How well do first-principles methods describe full-Heusler LuNi2Sn?

Volume
- calculated, DFT-r2SCAN: 15.94 Å³/atom
- calculated, r²SCAN+rVV10: 15.74 Å³/atom
- calculated, CHGNet 0.3.0 (machine-learned potential): 16.47 Å³/atom
- calculated, rSCAN: 15.99 Å³/atom
- calculated, N12: 15.92 Å³/atom
- calculated, MS2: 15.56 Å³/atom
- calculated, DFT-PBE: 16.46 Å³/atom
- calculated, DFT (LDA): 15.12 Å³/atom
- calculated, vdW-DF-cx: 15.92 Å³/atom
- calculated, PET-OMAD-S (machine-learned potential): 15.75 Å³/atom
- calculated, DFT-PBEsol: 15.71 Å³/atom
- expt.: 15.97 Å³/atom (diffraction)

Lattice constant a
- calculated, DFT-PBEsol: 6.311 Å
- calculated, DFT-r2SCAN: 6.342 Å
- expt.: 6.345 Å (diffraction)